| crystal | space group | case | method | remark | result | experimental value |
|---|---|---|---|---|---|---|
| Cu1 Se2 Y1(11-20) | P3m1, no. 156 | 6.1 Å thin film | AM05 | - | calculated band gap 1.12 eV | - |
| Fe2 Ir3 Zn1(110) | P4/mmm, no. 123 | 7.6 Å thin film | LDA | - | N(E) within ~0.2 eV of E_F 1.196 states/eV per atom; DOS spin polarization near E_F -5.76 %; largest local magnetic moment (spin contribution) 2.590 μB | - |
| Pt5Al | P4/mmm | (101) surface, 10.8 Å film | r2SCAN+rVV10+SOC | doubtful: it includes the strain energy of another functional's geometry | γ_surf 2.10 J/m² | - |
| Cu4 Y1 Zn2 | I4/mmm, no. 139 | - | HSE06 | - | N(E) within ~0.4 eV of E_F 0.354 states/eV per atom | - |
| BaS3 | Aea2 | (100) surface, 13.7 Å film | r2SCAN | - | calculated E_g (direct) 1.459 eV | BaS3 (P-421m): optical gap 2.6 eV (give or take 0.1, at room temperature, from a Tauc plot of transmittance, on a polycrystalline film) |
| Pb6 S2 Se3 Te1 | P-3m1, no. 164 | V_Se^{0} defect (site 2 of 2), 36-atom cell, μ_i = μ_i(pure element) | PET-MAD-S 1.6 (machine-learned potential) | - | ΔE_f 2.79 eV | - |
| InGa3PAs3 | P1 | (010) surface, 6.0 Å film | r2SCAN+D3(BJ)-ATM | - | ionization potential 5.27 eV | - |
| Cd2 Hg1 Mg2 Se1 Te4 | Cm, no. 8 | - | LAK | doubtful: it includes the strain energy of another functional's geometry | mixing enthalpy with respect to Imm2 Cd4HgSeTe4 and Imm2 Mg4HgSeTe4 0.945 meV per atom | - |